Computed values

rhombohedral Y2ScAlN4 [R3m] / PET-OMat-S (machine-learned potential) / atomic volume: 12 Å³/atom
orthorhombic Sc2NbVAl4Sb4 [C222], +0.8% biaxial strain in the (010) plane / DFT (PBEsol) / cell length a: 9.187 angstrom / b: 9.355 angstrom / unit-cell edge length c: 5.364 angstrom / mass density: 5.971 g/cm^3 / avg. NN distance r_NN: 2.775 angstrom / minimum first-shell distance around Al: 2.769 angstrom
trigonal SnPtS4 [P-3m1] / r²SCAN+rVV10 / atomic volume: 21 Å³/atom
cubic NbMo [Pm-3m] / DFT (PBEsol) / K_0: 231 GPa
cubic MnFe3 [Pm-3m] / PET-OMat-S (machine-learned potential) (remark: without LO-TO splitting) / highest-frequency Γ mode without LO–TO splitting: 246 cm^-1
cubic Rh3O4 [Fd-3m], on the lattice of Co3O4 / vdW-DF-cx / calculated band gap: 0.0 eV
ZnGeN2 [R3m] / PET-OMAD-S+D3(BJ) (machine-learned potential) (remark: without LO-TO splitting) / highest-frequency Γ mode without LO–TO splitting: 780 cm^-1 [lab value: ZnGeN2 (Pna21): highest zone-centre phonon = 785.9 cm⁻¹ (single crystal, polarized micro-Raman)]
tetragonal CsRb2Mn2F7 [I4/mmm] / PBE+U / atomic volume: 18 Å³/atom